tin disulfide [I4$_1$/amd, #141], $\mathrm{In_{Sn}}$, site fraction 1/8
functional: HSE06
theoretical largest gap near E$_F$: 1.442 eV
theoretical occupied-unoccupied gap: 0.000 eV
total spin magnetic moment of the cell: 1 μ_B
maximum atom-resolved spin moment: 0.119 μ_B
experiment: undoped SnS2 (P-3m1): band gap 2.28 eV (single crystal, 300 K, indirect, XPS and IPES)

SiGe [P63mc], (10-10) surface, 6.8 Å film, hydrogen-capped
functional: HSE06@PBE
theoretical lowest direct bandgap: 1.696 eV

ordered PbS$_{0.5}$Se$_{0.5}$ [R-3m, #166], (11-20) surface, 4.3 Å thick film
functional: HSE03
theoretical lowest direct bandgap: 2.313 eV
experiment: bulk PbS0.5Se0.5 (alloy, Fm-3m): band gap 0.33 eV (300 K)

ZrTi2N3 [Immm]
functional: MACE-MPA-0 (machine-learned potential)
G$_H$: 124.6 GPa
modulus of elasticity (Hill average): 320.1 GPa
Poisson's ratio (Voigt–Reuss–Hill average): 0.285

GeBiSbTe4, neutral Te vacancy defect (next to 3 Bi) in a sheet, 28-atom cell
functional: PBE
remark: doubtful
electron affinity: 4.33 eV

phenacite-type germanium nitride, $\mathrm{S_{N}}$ (site 1 of 2), site fraction 1/16
functional: PBE
lattice parameter along the a axis: 8.311 angstrom
lattice constant c: 3.155 angstrom
average of the 3 shortest interatomic distances from the doping site: 2.274 angstrom
per-atom volume change ΔV/V$_0$: 5.973 %

ordered AlP$_{0.375}$As$_{0.625}$ [R3m, #160], $\mathrm{V_{Al}}^{0}$ (site 8 of 8), 48-atom supercell
functional: LAK
remark: doubtful: the moment doesn't fit the electron count, so bands are partly filled on this k-mesh
total spin magnetic moment of the cell: 1.667 μ_B
maximum atom-resolved spin moment: 0.270 μ_B

Al$_2$InAs$_3$ [P3m1, #156], (11-20) surface, 8.2 Å thick film
functional: r²SCAN
electron affinity: 3.97 eV

AlB2-type yttrium diboride [P6/mmm, #191], $\mathrm{H_{i}}^{0}$, 24-site supercell, μ_Y at the Y-rich limit
functional: MACE-MPA-0 (machine-learned potential)
ΔE$_f$: 0.16 eV

CaMg2I6, neutral Mg vacancy in a sheet, 27-atom cell
functional: HSE06
remark: doubtful
theoretical largest gap near E$_F$: 2.157 eV

Al$_4$PAs$_2$Sb, thin (11-20)-oriented layer, thickness t ≈ 8 Å (ordered-cell indices), Bi substitution at the outermost Sb sites
functional: PBE+D4
electron affinity: 4.15 eV

Sb$_2$SeTe$_2$, $\mathrm{As_{Te}}$ (6-fold site) in a sheet, dopant: As, 7.14%
functional: PBE+D3(BJ)
remark: doubtful
work function Φ: 5.38 eV

GeSi2N4 [Pm], neutral Si vacancy (site 4 of 4), 28-atom cell
functional: PBEsol
average outward movement of the atoms coordinating the defect site: 0.159 angstrom
largest displacement of a host atom: 0.200 angstrom

ordered Cd$_{0.5}$Zn$_{0.5}$O [R3m, #160], (11-20) surface, 6.7 Å thick film
functional: PBEsol
surface formation energy: 0.76 J m⁻²

MnFe3 [R-3m], (11-20) surface, 3.6 Å film
functional: PET-OMat-S (machine-learned potential)
surface formation energy: 2.61 J m⁻²

ordered Ge$_{0.5}$Si$_{0.5}$O$_2$ [P-42$_1$m, #113], (100) surface, 4.4 Å thick film
functional: rigid-ion Morse (force field)
surface formation energy: 1.19 J m⁻²